Formula & Symmetry & Case & Functional & Remark & Result & experiment \\
\hline
chalcopyrite CdGeP$_{2}$ & #122 & - & PBEsol & - & ρ 4.627 g cm⁻³; average nearest-neighbor distance 2.387 angstrom; lattice parameter a 5.718 angstrom; unit-cell parameter c 10.84 angstrom; average bond length from Cd to its 4 closest atoms 2.540 angstrom & density = 4.48 g/cm³ (chalcopyrite), a = 5.741, c = 10.775 Å \\
monoclinic TiTlPSe$_{5}$ & #12 & - & r2SCAN & doubtful: it includes the strain energy of another functional's geometry & formation enthalpy -0.67 eV/atom & - \\
MnFe2Co2 & Immm & (001) surface, 12.3 Å film & r2SCAN+rVV10 & doubtful & WF 4.62 eV & - \\
monoclinic ReMoS$_{4}$ & #8 & isolated sheet, number of layers: 1 & SevenNet-l3i5 (machine-learned potential) & doubtful: it includes the strain energy of another functional's geometry & formation enthalpy -0.66 eV/atom & - \\
BiSb3Te6 & Cm & sheet, 1 layer & PBE+D3(BJ) & - & cleavage energy 0.46 J/m^2 & - \\
zuktamrurite (FeP$_{2}$) & - & - & PW91 & doubtful: it includes the strain energy of another functional's geometry & formation enthalpy -0.55 eV/atom & formation enthalpy = -192 kJ/mol (298 K) \\
trigonal WSiGe & #153 & (0001)-oriented surface, 11.1-Å-thick slab & LDA & doubtful: it includes the strain energy of another functional's geometry & surface energy σ 1.83 J/m^2 & - \\
ZnSnO2 & Cm & - & PBE & - & m$_{h}$* (harmonic average over directions) 0.343 m0 & - \\
orthorhombic NiPtFe$_{2}$ & #47 & (110)-oriented surface, 4.2-Å-thick slab & PBE & doubtful: it includes the strain energy of another functional's geometry & surface energy σ 1.83 J/m^2 & - \\
orthorhombic CuAg$_{2}$Co & #40 & (100)-oriented surface, 8.6-Å-thick slab & PBEsol & - & average nearest-neighbor distance 2.505 angstrom; film thickness measured between the outermost atomic centers 6.887 angstrom; min. internuclear distance 2.246 angstrom & - \\
CaMg2Sb2 & P-3m1 & (0001) surface, 7.6 Å film & HSE06@PBE & - & ionization potential (IP) 4.37 eV & - \\
trigonal AlAg & #156 & - & PBEsol & - & lattice parameter a 2.878 angstrom; unit-cell parameter c 18.24 angstrom & - \\
NiAs-type BiNi & #194 & (11$\bar{2}$0)-oriented surface, 4.1-Å-thick slab & SevenNet-l3i5 (machine-learned potential) & - & surface energy σ 0.43 J/m^2 & - \\
W2MoSi6 & C222 & (001) surface, 19.8 Å film & r2SCAN+rVV10 & doubtful: it includes the strain energy of another functional's geometry & surface energy σ 2.38 J/m^2 & - \\
orthorhombic In$_{3}$PAs$_{2}$ & #44 & (100)-oriented surface, 8.5-Å-thick slab & PBE & - & ionization potential (IP) 4.93 eV & - \\
orthorhombic NbHf$_{2}$N$_{3}$ & #71 & (001)-oriented surface, 19.0-Å-thick slab & PBEsol & - & average nearest-neighbor distance 2.194 angstrom; film thickness measured between the outermost atomic centers 17.32 angstrom; min. internuclear distance 2.132 angstrom & - \\